[GFN1-xTB (tight binding)] boron nitride (BN) (space group P-6m2), under an applied pressure of 3 GPa: theoretical Eg^dir = 3.819 eV; vs experiment: BN (hexagonal (layered), P63/mmc): smallest direct gap = 6.42 eV (film, 300 K, photocurrent excitation spectroscopy)
[Tersoff (force field)] orthorhombic tridymite (silicon dioxide) (space group C2221): volume per atom = 15.7 Å³/atom; vs experiment: volume = 15.08 Å³/atom (diffraction)
[HSE06] MgCdInBi (space group Pmmm), uniaxially strained by -1.6% along [001]: volume per atom = 25.5 Å³/atom
[mBEEF] Au3Li (space group Fmmm): density of states within about 0.4 eV of the Fermi energy = 0.214 states/eV per atom
[PBEsol] zinc fluorozirconate (ZnZrF6) (space group R-3): formation energy per atom = -3.20 eV atom⁻¹
[PBEsol] NbHfAl (space group Imma): compression modulus = 131 GPa
[HSE06] SnPbGe4 (space group Imm2): Debye temperature (elastic) = 255.2 K
[SG4] Zr3TiBi2P2 (space group P3m1): density of states within about 0.2 eV of the Fermi energy = 0.326 states/eV per atom
[r2SCAN+rVV10] GeSnC3 (space group R-3m) (remark: without LO-TO splitting): maximum zone-center phonon frequency (no LO-TO splitting) = 1111 cm-1
[r2SCAN] In2Te (space group Cmcm), +1% biaxial strain parallel to (100): distance from tellurium to the furthest atom in its first coordination sphere = 3.221 Å, lattice strain perpendicular to the (100) planes = -0.629 %
[PBEsol] RbLi2Sb (space group R-3m): elastic stiffness constant C13 = 1.30 GPa, elastic stiffness constant C33 = 26.38 GPa, elastic stiffness constant C44 = 5.45 GPa, νH = 0.202
[r2SCAN] Ag7Si (space group Fm-3m): density of states within about 0.2 eV of the Fermi energy = 0.236 states/eV per atom
[r2SCAN+rVV10] full-Heusler Co2FeAl, biaxially strained by -3% in the (001) plane, cell otherwise fixed: theoretical electronic band gap = 0.00 eV
[r2SCAN] hexagonal delafossite YCuO2, -1.6% biaxial strain parallel to (10-10): energy relative to the unstrained structure = 6.975 meV atom⁻¹, mean biaxial stress (tension positive) = -4.445 GPa
[GW (G0W0@PBEsol)] Fe2AlSi (space group P4/mmm), -2.4% biaxial strain parallel to (100): density of states within about 0.2 eV of the Fermi energy = 0.818 states/eV per atom, Fermi-surface average of vF = 3.032 10⁵ m/s
[PBEsol] Y5Pb2O12 (space group C2/m): volume per atom = 14.0 Å³/atom
[r2SCAN] Hf2Ti3NbN6 (space group P-3m1): volume per atom = 10.4 Å³/atom
[PBEsol] AuAlS2 (space group P2/c), uniaxially strained by +0.75% along [001]: theoretical electronic band gap = 0.47 eV
[r2SCAN] NbW (space group Cmmm), under an applied pressure of 2.5 GPa: distance from niobium to the furthest atom in its first coordination sphere = 2.785 Å, volumetric strain = -1.001 %
[HSE06] ReFePt (space group P3m1) (remark: not the ground state): density of states within about 0.2 eV of the Fermi energy = 0.491 states/eV per atom, near-EF spin polarization = 3.39 %, maximum site-projected spin moment = 3.299 Bohr magnetons
[PET-OMat-S (machine-learned potential)] CsRbZnS (space group F-43m): volume per atom = 36.0 Å³/atom
[r2SCAN] hafnium germanate (HfGeO4) (space group Cmmm), under an applied pressure of 10 GPa: distance from germanium to the furthest atom in its first coordination sphere = 1.931 Å, volumetric strain = -3.758 %
[r2SCAN] TiTaAl4 (space group Amm2): unit-cell edge length a = 3.981 Å, b lattice parameter = 3.912 Å, cell length c = 12.16 Å, density = 5.903 g/cm^3, ⟨dNN⟩ = 2.715 Å
[HSE06] Ag3Pd (space group Pm-3m), constrained to the Ag3Cu lattice (remark: without LO-TO splitting): maximum zone-center phonon frequency (no LO-TO splitting) = 187 cm-1
[LDA] PtCu2Al (space group F-43m) (remark: doubtful: it includes the strain energy of another functional's geometry): formation energy per atom = -0.44 eV atom⁻¹
[HISS] LaGaTe2 (space group Pmc21): compression modulus = 53 GPa
[PBEsol] Cr6AlGe (space group Pm-3), constrained to the Mo6AlGe lattice: density of states within about 0.2 eV of the Fermi energy = 1.017 states/eV per atom
[PBEsol] Sr2PdZnN (space group P4/mmm): formation energy per atom = -0.42 eV atom⁻¹
[LDA] GeBi2Se4 (space group R-3m), at 1.5 GPa (remark: without LO-TO splitting): maximum zone-center phonon frequency (no LO-TO splitting) = 190 cm-1
[PET-MAD-S 1.6 (machine-learned potential)] RbIn2ClBr2 (space group I4/mmm): elastic stiffness constant C11 = 26.98 GPa, elastic stiffness constant C12 = 20.71 GPa, elastic stiffness constant C13 = 6.84 GPa, elastic stiffness constant C33 = 36.31 GPa, elastic stiffness constant C44 = -1.66 GPa
[r2SCAN] NaAcSeTe (space group R3m): formation energy per atom = -1.83 eV atom⁻¹
[PBEsol+U+D4] Zn3Se2Te (space group P3m1): electron band mass = 0.09 m₀